DFT results

BaSi [Pnma]; BLYP (remark: doubtful: it includes the strain energy of another functional's geometry); ΔHf: -0.39 eV atom⁻¹; vs expt.: BaSi (Cmcm): formation enthalpy = -100.2 kJ/mol (powder, Knudsen effusion vapour pressures)